* wurtzite ZnS, sheared by +2.25% between the [0001] and [11̄00] axes: SG4 calculated smallest direct gap 2.188 eV [measured: unstrained ZnS (2H, P63mc): band gap = 3.91 eV (2 K, gap at Gamma)]
* LaIrSn₃ intermetallic [I4mm, #107]: PET-OMAD-S (machine-learned potential) elastic constant C11 117.7 GPa, elastic constant C12 64.43 GPa, elastic constant C13 67.21 GPa, elastic constant C33 135.8 GPa, elastic constant C44 -13.47 GPa
* Na2LiAu3C6 [R32]: PET-OMat-S+D3(BJ) (machine-learned potential) volume 18.9 Å³ per atom
* aluminum oxide (Al₂O₃) [R3m, #160]: PBEsol volume 9.2 Å³ per atom [measured: Al2O3 (R-3c): volume = 8.47 Å³/atom (diffraction)]
* zinc blende AlN: TM volume 10.4 Å³ per atom [measured: AlN (P63mc): volume = 10.43 Å³/atom (diffraction)]
* Al₃P₂Sb [P4̄m2, #115]: PET-MAD-S 1.6+D3(BJ) (machine-learned potential) (remark: without LO-TO splitting) top optical phonon 456 cm⁻¹
* silver antimonide (AgSb₂) [P3̄m1, #164]: r2SCAN resistivity from phonons at 300 K (in the basal plane) 14.74 μΩ cm, resistivity from phonons at 300 K (along c) 17.52 μΩ cm, electron-phonon coupling constant λ 0.661, electrons' mean free path at 300 K 7.797 nm
* titanium zirconium tin sulfide (Ti₂ZrSnS₈) [Cm, #8]: LDA volume 19.7 Å³ per atom
* ordered Cd₀.₄Zn₀.₆S₀.₄Se₀.₆ [R3m, #160]: mTASK mean electron mass 0.19 electron masses
* CdBe₃S₃Se [Pmm2, #25], -3% [100] uniaxial strain: HSE06 (remark: without LO-TO splitting) top optical phonon 637 cm⁻¹
* TiV₂Mn₃ intermetallic [P4/mmm, #123], cell parameters taken from TiNb₂Mn₃: optB88-vdW (remark: doubtful) density of states within about 0.2 eV of the Fermi level 0.488 states/eV per atom, spin polarisation near the Fermi level -45.35 %, largest spin moment on one atom 1.203 μB
* ordered Al₀.₅Sc₀.₅N [C2/m, #12]: r²SCAN-L volume 9.9 Å³ per atom
* ZrGeS₃Se [Cmc2₁, #36]: rVV10 bulk modulus 32 GPa
* RbPSe₃ [Immm, #71]: r2SCAN energy of formation -0.65 eV per atom
* CaAl2S4 [I422]: LDA energy of formation -1.52 eV per atom
* Zn₃Ir intermetallic [I4/mmm, #139], cell parameters taken from Zn₃Al: r2SCAN (remark: without LO-TO splitting) top optical phonon 171 cm⁻¹
* VGaF6 [R-3], on the lattice of NiGaF6: WC net moment 0.25 μB per atom
* potassium lanthanum titanium oxide (KLaTi₂O₆) [Imm2, #44]: PBEsol volume 11.7 Å³ per atom
* barium tin sulfide (BaSnS₂) [Pm, #6]: optB88-vdW mean electron mass 0.37 electron masses
* ZrPtSe3Te [P3m1]: HISS (remark: doubtful) calculated smallest direct gap 1.016 eV
* sodium thallium niobium oxide (Na₂TlNbO₄) [I4̄2m, #121], biaxially strained by -3% in the (001) plane, cell otherwise fixed: r2SCAN calculated smallest direct gap 3.959 eV
* ordered Sn₀.₄Ge₀.₆Se₀.₄S₀.₆ [Cm, #8]: PET-OMat-S (machine-learned potential) highest zone-centre vibration of the computed cell 233.7 cm⁻¹
* BaPtSn3 [I4mm]: HSE06 volume 26.9 Å³ per atom
* powellite (CaMoO₄), ε_biax = -0.5% in the (110) plane: MACE-MPA-0 (machine-learned potential) volume 13.7 Å³ per atom [measured: unstrained CaMoO4 (I41/a): volume = 12.98 Å³/atom (diffraction)]